When Ag3POS3 (Cm) (on the lattice of Ag3POSe3) is calculated with mBEEF, the computed band-gap energy is 1.58 eV. When Li$_{2}$HgSiSe$_{3}$Te (Cc) is calculated with rVV10 (remark: doubtful: it includes the strain energy of another functional's geometry), the formation enthalpy is -0.60 eV/atom. When Mg$_{2}$Cu (P4/mmm) is calculated with PET-OMat-S (machine-learned potential), the energy relative to the P-3m1 phase is -78.74 meV per atom. When AlHBrI (P-3m1) is calculated with rev-vdW-DF2, the density of states N(E) averaged over approximately E$_{F}$ ± 0.2 eV is 0.223 states/eV per atom. We ran PET-OMAD-S (machine-learned potential) on La$_{3}$Rh$_{4}$Si$_{4}$ (Immm) and found that its incompressibility is 123 GPa. We ran SOGGA on Zr$_{6}$AlSnC$_{2}$ (Fm-3m) and found that its formation enthalpy is -0.62 eV/atom. We ran r2SCAN meta-GGA on Rb$_{2}$MgMnF$_{6}$ (Fm-3m) (spins ferromagnetic) and found that its largest local magnetic moment (spin contribution) is 4.617 μ_B. When CaLaInSn (Amm2) is calculated with r2SCAN meta-GGA, the density of states N(E) averaged over approximately E$_{F}$ ± 0.2 eV is 0.540 states/eV per atom, the avg. Fermi velocity v$_{F}$ is 3.309 10⁵ m/s, the isotropic shear modulus μ (Hill approximation) is 27.19 GPa, the Young's modulus E in the Hill approximation is 68.45 GPa, the Poisson's ratio (Hill) is 0.259 and the polycrystalline longitudinal sound velocity is 3.937 km s⁻¹. We ran PET-OMat-S (machine-learned potential) on Sr$_{2}$PbB$_{3}$P$_{3}$O$_{15}$ (C2) (+2% uniaxial strain along [100]) and found that its V/N is 12.2 A^3/atom. When Mg$_{2}$HfGeO$_{6}$ (R3) (R3 order with 100% unlike pairs) is calculated with DFT (PBEsol), the computed band-gap energy is 4.46 eV. When Ca$_{4}$Ni$_{4}$Pb (C2/m) is calculated with HISS, the computed band-gap energy is 0.00 eV. When RhCu$_{5}$ (R32) is calculated with DFT (PBEsol), the formation enthalpy is 0.04 eV/atom. We ran DFT (PBEsol) on Ag$_{8}$In$_{3}$ (C2/m) and found that its V/N is 17.9 A^3/atom. We ran DFT (PBEsol) on Be$_{3}$HgZn$_{3}$Te$_{7}$ (R3m) (remark: doubtful) and found that its conduction-band effective mass is 0.12 m_e. When HfS$_{3}$ (hafnium trisulphide) (Cmcm) is calculated with r2SCAN+D3(BJ), the V/N is 20.7 A^3/atom. When InSiTe3 (P-31m) is calculated with DFT-LDA, the median optical excitation energy is 2.853 eV. When Au$_{2}$Bi$_{2}$ZrO$_{4}$Se$_{2}$ (I4/mmm) is calculated with r2SCAN+rVV10 (remark: doubtful), the conduction-band effective mass is 0.31 m_e. We ran WC on BiMoN$_{3}$ (Ama2) and found that its computed direct band gap is 1.151 eV. When BaSrPbF$_{6}$ (Imm2) (+1% uniaxial strain along [100]) is calculated with HSE06 hybrid DFT, the computed band-gap energy is 6.36 eV. We ran DFT-LDA on CsAlAsH (P3m1) and found that its directionally averaged hole effective mass (harmonic mean) is 1.273 m_e. We ran r2SCAN+SOC on CrCl6 (P-31m) (on the lattice of MoCl6) and found that its largest local magnetic moment (spin contribution) is 2.227 μ_B and its maximum absolute site-resolved orbital moment m$_{orb}$ is 0.033 μ_B. We ran r2SCAN meta-GGA on Mg3Nb2O8 (C2/m) (-3% uniaxial strain along [100], other dimensions held) and found that its computed direct band gap is 4.898 eV. We ran rev-vdW-DF2 on Ni$_{2}$S$_{3}$ (dinickel trisulfide) (R-3m) (at 4.5 GPa) and found that its density of states N(E) averaged over approximately E$_{F}$ ± 0.2 eV is 0.373 states/eV per atom. We ran DFT (PBEsol) on Co$_{5}$AlCu (I4mm) and found that its V/N is 10.9 A^3/atom. When alpha-As2Te3 (C2/m) (+2% uniaxial strain along [001]) is calculated with rev-vdW-DF2, the energy relative to the unstrained structure is 1.251 meV per atom and the uniaxial tensile stress (negative in compression) is 0.727 GPa. When Sr$_{2}$CdSb$_{2}$ (Cmc2$_{1}$) is calculated with DFT-LDA (remark: doubtful: it includes the strain energy of another functional's geometry), the formation enthalpy is -0.88 eV/atom. When B2 MnPd (Pm-3m) is calculated with DFT (PBEsol) (remark: not the ground state), the V/N is 14.5 A^3/atom. In experiments on it, the volume is 15.63 Å³/atom (diffraction). When Li$_{2}$TlAsS$_{4}$ (I-42m) is calculated with r2SCAN meta-GGA, the formation enthalpy is -0.78 eV/atom. When Ti$_{2}$CoNiSi$_{2}$ (R3m) (+2% biaxial strain in the (0001) plane) is calculated with PET-OMAD-S (machine-learned potential), the energy relative to the unstrained structure is 7.966 meV per atom and the average in-plane stress (tensile positive) is 3.869 GPa. We ran DFT-LDA on Nb$_{2}$Si$_{2}$CGe$_{3}$ (Cmm2) and found that its computed band-gap energy is 0.00 eV. When SeS (selenium monosulfide) (P1) (at 1.5 GPa) is calculated with r2SCAN+D3(BJ) (remark: doubtful), the conduction-band effective mass is 1.01 m_e. We ran HSE06 hybrid DFT on Rb$_{2}$Al$_{2}$PbSn (P4mm) and found that its computed band-gap energy is 0.00 eV.